First-principles data

| compound | space group | observed | method | remark | result |
|---|---|---|---|---|---|
| BaFSc | C2/c, #15 | - | r2SCAN | the magnetic order is undecided | maximum local magnetic moment 0.61 μ_B; magnetization 0.11 T; Fermi-level spin polarization magnitude 9 %; energetic preference for ferromagnetism over the lowest-lying alternative ordering 0.0 meV per magnetic atom |
| NiTi2NbN5 | Cmcm | - | r2SCAN | - | maximum local magnetic moment 1.40 μ_B; magnetization 0.00 T; energetic preference for ferromagnetism over the lowest-lying alternative ordering -53 meV per magnetic atom |
| CCu2F2O12Si4Zn | P-1, #2 | - | r2SCAN+U+rVV10 | the magnetic order is undecided | maximum local magnetic moment 0.76 μ_B; magnetization 0.09 T; energetic preference for ferromagnetism over the lowest-lying alternative ordering -0.4 meV per magnetic atom |
| AlB2MnPd4 | P-3m1, #164 | - | r2SCAN | - | maximum local magnetic moment 4.22 μ_B; magnetization 0.00 T; Fermi-level spin polarization magnitude 0.00 %; energetic preference for ferromagnetism over the lowest-lying alternative ordering -95 meV per magnetic atom |
| Co19IrY4 | Immm, #71 | - | r2SCAN | - | maximum local magnetic moment 1.89 μ_B; magnetization 1.09 T; Fermi-level spin polarization magnitude 66 %; energetic preference for ferromagnetism over the lowest-lying alternative ordering 51 meV per magnetic atom |
| CaFe8In4O24V2 | P-3m1, #164 | - | r2SCANh | - | maximum local magnetic moment 3.83 μ_B; magnetization 0.00 T; energetic preference for ferromagnetism over the lowest-lying alternative ordering -209 meV per magnetic atom |
| Zr3Nb2Sn2Si | Cmcm | - | r2SCAN | - | maximum local magnetic moment 0.17 μ_B; magnetization 0.05 T; Fermi-level spin polarization magnitude 9 %; energetic preference for ferromagnetism over the lowest-lying alternative ordering 5.1 meV per magnetic atom |
| Cu2GeO4 | I41/a | Cu2GeO4 (I41/amd): ordered moment 0.89 μB (for Cu, 2 K, neutron powder diffraction) | r2SCAN+U | - | maximum local magnetic moment 0.69 μ_B; magnetization 0.00 T; energetic preference for ferromagnetism over the lowest-lying alternative ordering -29 meV per magnetic atom |
| Ru3Ge | P63/mmc | - | r2SCAN | - | maximum local magnetic moment 0.66 μ_B; magnetization 0.44 T; Fermi-level spin polarization magnitude 30 %; energetic preference for ferromagnetism over the lowest-lying alternative ordering 27 meV per magnetic atom |
| Cr2MgTe5Zr | P21/m, #11 | - | r2SCAN+rVV10 | the magnetic order is undecided | maximum local magnetic moment 3.63 μ_B; magnetization 0.34 T; Fermi-level spin polarization magnitude 43 %; energetic preference for ferromagnetism over the lowest-lying alternative ordering 0.0 meV per magnetic atom |
| Co2LiPd2ScSn2 | P4mm, #99 | - | r2SCAN | the magnetic order is undecided | maximum local magnetic moment 1.34 μ_B; magnetization 0.20 T; Fermi-level spin polarization magnitude 11 %; energetic preference for ferromagnetism over the lowest-lying alternative ordering 2 meV per magnetic atom |
| Cu2HgO3 | C2/c, #15 | - | r2SCAN | - | maximum local magnetic moment 0.60 μ_B; magnetization 0.00 T; energetic preference for ferromagnetism over the lowest-lying alternative ordering -41 meV per magnetic atom |
| Ge4ScTm3V4 | P4mm, #99 | - | r2SCAN | 4f moments left out | maximum local magnetic moment 1.97 μ_B; magnetization 0.00 T; Fermi-level spin polarization magnitude 0.00 % |
| Mn3Nb2O10 | P42/mnm, #136 | - | r2SCAN+U | - | maximum local magnetic moment 3.37 μ_B; magnetization 0.79 T; Fermi-level spin polarization magnitude 100 %; energetic preference for ferromagnetism over the lowest-lying alternative ordering 15.6 meV per magnetic atom |
| D03 triiron aluminide | - | ordered moment 2.18 μB (DO3, for Fe, 300 K, Fe_II site, spin moment, corrected to perfect atomic order), saturation magnetisation 1.4 T | r2SCAN | - | maximum local magnetic moment 2.64 μ_B; magnetization 1.79 T; Fermi-level spin polarization magnitude 71 %; energetic preference for ferromagnetism over the lowest-lying alternative ordering 121 meV per magnetic atom |
| BBiCrPTe6 | Pca21, #29 | - | r2SCAN+rVV10 | - | maximum local magnetic moment 2.84 μ_B; magnetization 0.00 T; Fermi-level spin polarization magnitude 0.00 %; energetic preference for ferromagnetism over the lowest-lying alternative ordering -240 meV per magnetic atom |
| O5Ti2Zr | Cmcm, #63 | - | r2SCAN+U | - | maximum local magnetic moment 0.68 μ_B; magnetization 0.00 T; energetic preference for ferromagnetism over the lowest-lying alternative ordering -6 meV per magnetic atom |
| Ir2RhS4 | Fd-3m, #227 | - | r2SCAN | - | maximum local magnetic moment 0.72 μ_B; magnetization 0.00 T; energetic preference for ferromagnetism over the lowest-lying alternative ordering -15 meV per magnetic atom |
| Fe2Rh | P-3m1, #164 | - | r2SCAN | - | maximum local magnetic moment 3.11 μ_B; magnetization 2.12 T; Fermi-level spin polarization magnitude 51 %; energetic preference for ferromagnetism over the lowest-lying alternative ordering 225 meV per magnetic atom |
| CoSiY | P63/mmc, #194 | - | r2SCAN | - | maximum local magnetic moment 0.34 μ_B; magnetization 0.00 T; Fermi-level spin polarization magnitude 0.00 %; energetic preference for ferromagnetism over the lowest-lying alternative ordering -6 meV per magnetic atom |
| NY3 | P63/mmc, #194 | - | r2SCAN | the magnetic order is undecided | maximum local magnetic moment 0.37 μ_B; magnetization 0.22 T; Fermi-level spin polarization magnitude 24 % |
| As3Sc3Sr | P4/mmm, #123 | - | r2SCAN | the magnetic order is undecided | maximum local magnetic moment 0.06 μ_B; magnetization 0.04 T; Fermi-level spin polarization magnitude 32 % |
| Ag2O4RuZn | Pmma, #51 | - | r2SCAN | - | maximum local magnetic moment 1.11 μ_B; magnetization 0.00 T; energetic preference for ferromagnetism over the lowest-lying alternative ordering -22 meV per magnetic atom |
| Nb4S8Si | F-43m, #216 | - | r2SCAN+rVV10 | - | maximum local magnetic moment 0.22 μ_B; magnetization 0.00 T; Fermi-level spin polarization magnitude 0.00 %; energetic preference for ferromagnetism over the lowest-lying alternative ordering -9 meV per magnetic atom |